## post-aragonite BaCO3
TASK results
remark: doubtful
hole mass (harmonic mean over directions): 2.340 m_e

## CdHg3S4 in R3m
GAM results
volume: 27.8 Å³ per atom

## trigonal Mn2N in P-31m, up-up-down spin configuration
DFT-PBEsol results
lattice constant a: 4.671 Å
lattice constant c: 4.403 Å
density: 7.420 g/cm³
mean distance to the nearest neighbour: 1.898 Å
experiment: Mn2N (phase not stated): density 6.51 g/cm³ (X-ray)

## monoclinic Ti5In2 in C2/m, [001] axis strained uniaxially by -1%
rMS-RPBEl results
density of states within about 0.2 eV of the Fermi level: 0.959 states/eV per atom

## Mo2WTe6 in C2/m
TM results
remark: doubtful: it includes the strain energy of another functional's geometry
formation energy: -0.11 eV per atom

## triclinic C9H8ClNO3 in P-1, at 6 gigapascals
TASK results
electron effective mass: 2.73 electron masses

## Ga7AlP2Sb6 in R3m
DFT-PBEsol results
volume: 26.5 Å³ per atom

## trigonal Ti2CN in P-3m1
DFT-r2SCAN results
density: 5.102 g/cm³
mean distance to the nearest neighbour: 2.122 Å
lattice constant a: 2.992 Å
lattice constant c: 15.33 Å
mean distance from the Ti site to its 6 nearest neighbours: 2.149 Å

## vacancy-ordered double perovskite Rb2SeBr6 in Fm-3m, at 8 GPa
PBEsol+D3 results
electron effective mass: 0.21 electron masses

## CdHg3STe3 in Amm2
DFT-HSE06 results
volume: 33.0 Å³ per atom

## tetragonal FeNi2Ga in P4/mmm, at 7.5 gigapascals
DFT-PBEsol results
change in volume: -3.460 %

## Cd2HgZn2Te5 in R3m, R3m order with 30% unlike pairs
Stillinger-Weber (force field) results
elastic Debye temperature: 183.1 K

## orthorhombic LaMnGe in Pmmn, ↑↓↑↓ spin order
DFT-PBEsol results
largest spin moment on one atom: 2.851 μB
energy relative to the parallel start: -93.34 meV per Mn atom
experiment: LaMnGe (P4/nmm): ordered moment 3.58 μB (for Mn, 2 K, neutron powder diffraction)

## cubic NbGa12 in Im-3
DFT-PBEsol results
lowest optical phonon at the zone centre (negative if imaginary): 65.17 cm⁻¹

## tetragonal CSe2 in P42/mnm
r2SCAN+D3(BJ) results
bulk modulus: 5 GPa

## α-Bi2SeO5
r2SCAN+D3(BJ) results
remark: doubtful
electron effective mass: 0.75 electron masses

## triclinic C10H8Br2F2N2Pd in P-1
rVV10 results
shear modulus (Hill average): 4.00 GPa
Young's modulus (Hill average): 10.94 GPa
Poisson's ratio (Hill average): 0.366

## rhombohedral Cd2Sn2SSeTe2 in R3m
DFT-PBEsol results
volume: 25.9 Å³ per atom

## tetragonal MgMnCoPt in P-42m, +2% (100) biaxial strain
MACE-MPA-0 (machine-learned potential) results
energy relative to the unstrained cell: 2.729 meV/atom
mean in-plane stress, positive in tension: 1.733 GPa

## rhombohedral Ge7S5SeTe in R3m
DFT-HSE06 results
computed smallest direct gap: 0.950 eV

## Li2MnGeSe4 in I-42m
DFT-r2SCAN results
volume: 23.8 Å³ per atom

## HgCu5 in P-62m
HISS results
density of states within about 0.2 eV of the Fermi level: 0.213 states/eV per atom

## Cu2GeS3 in Imm2, at 2.5 GPa
DFT-r2SCAN results
longest distance from S to its first shell of neighbours: 2.336 Å
change in volume: -2.808 %

## tetragonal K3MnO4 in I-42m
DFT-r2SCAN results
electron effective mass: 2.57 electron masses

## CrTeBr in C2/m
DFT-r2SCAN results
magnetic moment: 1.00 μB per atom

## tetragonal FeCoIn in I4mm
DFT (LDA) results
magnetic moment: 1.23 μB per atom

## orthorhombic NiPtSe2 in Pnnm
DFT (LDA) results
density of states within about 0.2 eV of the Fermi level: 0.601 states/eV per atom

## hexagonal MgS in P63mc
DFT (LDA) results
hole mass (harmonic mean over directions): 0.664 m_e

## Ce2O3 in P-3m1, -4.5% biaxial strain in the (11-20) plane
DFT-HSE06 results
magnetic moment: 0.40 μB per atom

## Cd2Ge3 in C2/m
DFT-PBEsol results
density of states within about 0.2 eV of the Fermi level: 0.437 states/eV per atom

## tetragonal Mg5CrNi2O8 in P4/mmm
DFT-PBEsol results
volume: 9.3 Å³ per atom

## trigonal Pb5MgSe3Te3 in P3m1
PET-OMat-S (machine-learned potential) results
volume: 31.1 Å³ per atom